Calculated properties

Formula; Space group; System; Method; Remark; Result; measured
ZnCrZr₂; #123; (110) surface, thickness t = 6.9 Å; PET-OMat-S (machine-learned potential); -; surface formation energy 1.61 J/m2; -
Nb₂TiHfSc₄Ge₄; #121; -; MACE-MPA-0 (machine-learned potential); -; enthalpy of formation -0.67 eV/atom; -
AuTi; -; slab cut parallel to the (100) plane, approximately 14 Å thick; HSE; -; calculated energy gap 0.00 eV; -
Mo3PdSe8; R-3; -; HSE; -; "D(E) averaged from about 0.4 eV below to about 0.4 eV above E_F 0.178 states/eV per atom; electron spin polarization in an energy window around E_F -72.70 %; largest atomic spin magnetic moment 1.780 μ_B; enthalpy of mixing ΔH_mix from the Pa3̄ end members PdSe₂ and MoSe₂ -0.838 meV atom⁻¹"; -
ordered Mg₀.₅Hg₀.₅O; #15; (001) surface, thickness t = 10.7 Å; r2SCAN-L; -; ionization potential 5.72 eV; -
Sn₂Ga₃IrScY₂; #38; -; HSE; -; enthalpy of formation -0.81 eV/atom; -
ordered InP₀.₅As₀.₅; #31; (100) surface, thickness t = 4.2 Å; r2SCAN+SOC; doubtful: it includes the strain energy of another functional's geometry; surface formation energy 0.53 J/m2; -
ReCsF₆; #148; (112̄0) surface, thickness t = 12.1 Å; HISS; -; largest atomic spin magnetic moment 1.178 μ_B; -
Zn₂NI; #62; -; HSE; -; "unit-cell parameter a 6.376 Å; lattice constant b 6.265 Å; lattice parameter c 8.033 Å"; a = 6.359 Å (X-ray diffraction, on the paper's own axes)
ordered WSe₀.₅Te₁.₅; #11; -; r2SCAN+rVV10; -; hole effective mass (harmonic mean over directions) 1.374 m_e; -
potassium sulfhydrate (KHS); #160; -; GGA-PBEsol; -; atomic volume 22.3 Å3/atom; -
GaInAg₂Au₈; #12; -; HSE; -; calculated energy gap 0.00 eV; -
Ag₃KRb₂Sb₂; #166; strontium-for-potassium substitution, 1/4 substitution; HSE; -; "calculated largest gap near E_F 1.379 eV; calculated ε(lowest unoccupied) − ε(highest occupied) 0.000 eV"; -
MgY2ZrO6; P21/c; neutral Mg vacancy, 40-atom cell; HSE; -; "calculated largest gap near E_F 4.952 eV; calculated ε(lowest unoccupied) − ε(highest occupied) 0.277 eV; total spin moment m_s of the cell 2 μ_B; largest atomic spin magnetic moment 0.420 μ_B"; -
AlZnCa₄; #123; -; mBEEF; -; D(E) averaged from about 0.4 eV below to about 0.4 eV above E_F 0.657 states/eV per atom; -
CoMnTe₂; #115; -; r2SCAN+rVV10; doubtful: it includes the strain energy of another functional's geometry; enthalpy of formation -0.15 eV/atom; -